Calculated properties

| crystal | symmetry | case | theory | remark | ΘD (elastic) [K] | lab value |
|---|---|---|---|---|---|---|
| AuAlSe₂ (gold aluminum selenide) | P6₃/mmc | - | PBE | - | 212.1 | - |
| In₂GaSb₂As | Imm2 | - | LDA | doubtful | 226.6 | - |
| Al2MoO6 | P42/mnm | - | PBE | - | 795.9 | - |
| TiHfCN | P4/mmm | - | PBEsol | - | 681.1 | - |
| Zn5HgS6 | P3m1 | - | LDA | - | 309.1 | - |
| w-BN | P63mc | - | PBE | - | 1892 | Debye temperature 1460 K (w-BN (wurtzite)) |
| Sn₃Ge₂Si | Cm | - | GFN1-xTB (tight binding) | - | 222.1 | - |
| InGa₂AlSb₄ (indium gallium aluminum antimonide) | Cm | - | PET-OMat-S (machine-learned potential) | - | 228.0 | - |
| Cd4GeSiO8 | P3m1 | - | PBEsol | - | 304.3 | - |
| Ca₄CSeI₂ | C2/m | - | PBE | - | 263.1 | - |
| Al3PAs2 | Imm2 | - | PET-OMAD-S (machine-learned potential) | - | 399.3 | - |
| In₃GaAs₃Sb | Amm2 | - | r2SCAN+D3(BJ)-ATM | - | 245.5 | - |
| monoclinic caustic soda | P2₁/m | - | PBEsol | - | 379.1 | - |
| Li2TaSbO6 | R3 | - | PBE | - | 596.2 | - |
| Ga₄Al₃As₇ (gallium aluminum arsenide) | R3m | - | PET-MAD-S 1.6 (machine-learned potential) | - | 343.9 | - |
| intermetallic NaZn₂ | P6/mmm | - | PBEsol | - | 273.8 | - |
| SiSn | P6₃/mmc | - | PBEsol | - | 254.0 | - |
| 4H-carborundum | - | started as P63mc | PBEsol+D3(BJ) | - | 1146 | Debye temperature 1297 K (4H) |
| Co | Fm-3m | - | optB86b-vdW | - | 518.7 | Debye temperature 410 K (cubic) |
| In₄PSb₃ | Pmm2 | - | PET-OMAD-S (machine-learned potential) | - | 201.4 | - |
| In3PAs2 | Imm2 | - | SevenNet-0 (machine-learned potential) | - | 213.4 | - |
| intermetallic Co₃Fe | Pm3̄m | - | LDA | not the ground state | 610.5 | - |
| In₄BP₄As | Imm2 | - | LDA | - | 294.1 | - |
| RbBiO₂ (rubidium bismuth oxide) | R3̄m | - | PBEsol | - | 286.0 | - |
| indium(III) phosphide | P6̄m2 | - | GFN1-xTB (tight binding) | - | 301.2 | InP (zincblende, F-43m): Debye temperature 321 K (300 K) |
| Ga8P7Sb | Cm | - | PET-OMat-S (machine-learned potential) | - | 375.9 | - |
| hcp elemental silver | - | - | PBE | - | 213.7 | Ag (Fm-3m): Debye temperature 225 K (compiled low-temperature limit) |
| AuTa | P4/mmm | on the lattice of AuCu | PBEsol | - | 332.7 | - |
| In₃P₂As | Imm2 | - | PET-OMat-S+D3(BJ) (machine-learned potential) | - | 267.2 | - |
| lonsdaleite elemental silicon | - | - | LDA | - | 637.4 | Si (cubic, Fd-3m): Debye temperature 645 K (single crystal) |
| InGa₂PSb₂ | I4̄m2 | - | r2SCAN | - | 271.8 | - |
| intermetallic PtAu | P6̄m2 | - | PET-MAD-S 1.6 (machine-learned potential) | - | 171.2 | - |